According to DFT-r2SCAN, beta-Al2TiO5 (Cmcm) has an ε$_{inf}$ of 3.85, a lowest zone-centre optical mode frequency of 167 cm-1, a maximum zone-center phonon frequency with LO-TO splitting of 957 cm-1 and an average frequency of the IR-active modes of 310 cm-1. At the Boltzmann equation in r²SCAN level, AgCuAl$_{2}$Se$_{4}$ (I$\bar{4}$2m) shows a wave-like tunneling fraction of the lattice thermal conductivity at 300 K from the Boltzmann transport equation with r2SCAN of 5.21 %, a lattice thermal conductivity anisotropy ratio κ$_{max}$/κ$_{min}$ at 300 K (BTE, r2SCAN) of 1.63, a κ$_{lat}$ along the lowest-conductivity axis (T = 300 K, BTE, r²SCAN) of 1.64 W m⁻¹ K⁻¹, a ⟨Γ/ω⟩ (phonon BTE, r2SCAN, 300 K) of 3.12 % and an avg. lattice thermal conductivity (LTC) at 300 K with the r2SCAN meta-GGA of 2.3 W m⁻¹ K⁻¹. At the DFT-r2SCAN level, Rb$_{2}$Te$_{3}$O$_{7}$ (P$\bar{1}$) shows a ΔH$_{f}$ of -1.34 eV atom⁻¹. At the DFT-HSE06 level, Ba$_{3}$MoN$_{3}$ (P6$_{3}$/m) (remark: without scattering by electrons; metallic, and in good metals electrons carry most of the heat; the lattice part leaves out scattering by electrons, so may be too high) shows an a-axis lattice thermal conductivity at 300 K (BTE, HSE06) of 1.42 W m⁻¹ K⁻¹, a HSE06-BTE κ$_{l}$ ∥ b at 300 K of 1.42 W m⁻¹ K⁻¹, a lattice thermal cond. κ$_{latt}$ ∥ c (T = 300 K, HSE06, Boltzmann eq.) of 3.32 W m⁻¹ K⁻¹, a direction-averaged LTC in the isotopically pure limit at 300 K (phonon BTE at the HSE06 level) of 2.06 W m⁻¹ K⁻¹ and a κ$_{ph}$ at 300 K along the most thermally conductive direction, from the BTE at the HSE06 level of 3.32 W m⁻¹ K⁻¹. According to DFT-HSE06, SnSiTe$_{3}$ (P$\bar{3}$1m) has a calculated VBM–CBM gap of 0.00 eV. At the DFT-r2SCAN level, Sc5Pt2Bi (I4/mcm) shows a K$_{0}$ of 78 GPa. At the Boltzmann equation in the hybrid HSE06 level, Mo$_{2}$O$_{3}$ (R$\bar{3}$c) (remark: without scattering by electrons) shows a κ$_{L}$,max/κ$_{L}$,min (HSE06, 300 K) of 1.39, a smallest eigenvalue of the HSE06 κ$_{l}$ tensor at 300 K of 42.75 W m⁻¹ K⁻¹ and an average lattice thermal conductivity at 300 K from the Boltzmann transport equation (HSE06) of 48.27 W m⁻¹ K⁻¹. According to DFT-r2SCAN, LuPtAl (P$\bar{6}$2m) has a coherence length ξ of the defect-free superconductor calculated with the r2SCAN functional of 1950 nm, a defect-free London length λ$_{L}$ of 60 nm, a r2SCAN product λ⟨ω²⟩ of EPC constant and mean square phonon frequency of 104 meV² and an Allen-Dynes logarithmic average frequency ω$_{ln}$ calculated with the r2SCAN functional of 11.2 meV. At the r²SCANh level, Ca$_{3}$CdO$_{4}$ (Cmmm) shows a calculated smallest direct gap of 4.41 eV, a calculated E$_{g}$ (with SOC) of 4.13 eV, a crystallographic density D$_{x}$ of 4.57 g/cm³ and a decomposition energy ΔE$_{d}$ (compound minus competing phases) of 1 meV atom⁻¹. At the r²SCAN+U level, the Mn$_{3}$WO$_{6}$(01$\bar{1}$2) surface (R$\bar{3}$) shows a specific surface energy of 0.92 J/m^2. According to r²SCAN+rVV10, β-As$_{2}$Te$_{3}$ has a ΔH$_{f}$ of 0.01 eV atom⁻¹. Measurements on As2Te3 (monoclinic, C2/m) find a formation enthalpy of -37.7 kJ/mol, or -0.0781 eV/atom (298.15 K). According to Boltzmann equation in r²SCAN, VO$_{2}$(B) (remark: without scattering by electrons or spins) has a ratio of the largest to the smallest principal lattice thermal conductivity at 300 K calculated with r2SCAN of 1.35, a lattice thermal conductivity along the least conductive direction at 300 K (r2SCAN) of 7.29 W m⁻¹ K⁻¹ and a r2SCAN BTE lattice thermal conductivity at 300 K, averaged over x, y and z of 8.26 W m⁻¹ K⁻¹. As measured, VO2 (P21/c) has a thermal conductivity of 3.5 W/(m K) (polycrystal, 99% dense, 295 K, laser flash).